First-principles data

CsHgScCl6 (P312, #149) by hybrid DFT (HSE06) -> calculated Eg 3.99 eV
Hf2Ge (I4/mcm, #140), -0.8% biaxial strain in the (110) plane by hybrid DFT (HSE06) -> calculated Eg 0.00 eV [observed: unstrained Hf2Ge (I4/mcm): band gap = 0 eV (metallic, no gap)]
C42F28 (P-1) by r2SCANh -> calculated Eg 1.99 eV
Hg3Cd5S7Se (P3m1, #156) by PBE0@PBE -> calculated Eg 1.60 eV
Ag4CuAuNb2Te8 (I-4m2, #119), at 1.5 GPa by hybrid DFT (HSE06) -> calculated Eg 1.66 eV
Ba2CaF6 (I4/mmm, #139) by hybrid DFT (HSE06) -> calculated Eg 8.33 eV
RbNa5As2 (Immm, #71) by hybrid DFT (HSE06) -> calculated Eg 0.35 eV
Pd6Si (P4/mmm, #123) by hybrid DFT (HSE06) -> calculated Eg 0.00 eV
Mg2La3Sn (Cmmm, #65), +1.2% uniaxial strain along [010] by hybrid DFT (HSE06) -> calculated Eg 0.00 eV
NiCu5 (Cmmm, #65), at 10 GPa by DFT-PBEsol -> calculated Eg 0.00 eV
CaAuGa (Pnma), +1.8% shear strain between [001] and [100] by optPBE-vdW -> calculated Eg 0.00 eV
Rb3KZn2Pb2 (Pm), -2.25% biaxial strain in the (001) plane, other dimensions held by hybrid DFT (HSE06) -> calculated Eg 0.66 eV
AlGaV2O8 (Cm, #8), on the lattice of AlGaNb2O8 by DFT (r2SCAN) -> calculated Eg 2.37 eV
γ-GaSe, +1.5% uniaxial strain along [11-20], other dimensions held by HSE06+D3 -> calculated Eg 1.74 eV [observed: unstrained GaSe (R3m): band gap = 2.0 eV]
PbAl2ZrO6 (R32, #155) by LAK -> calculated Eg 2.59 eV
SnSSe (P63mc, #186) by GW (G0W0@PBE) -> calculated Eg 1.38 eV [observed: SnSSe (alloy, P-3m1): band gap = 1.59 eV (nanostructure, diffuse reflectance)]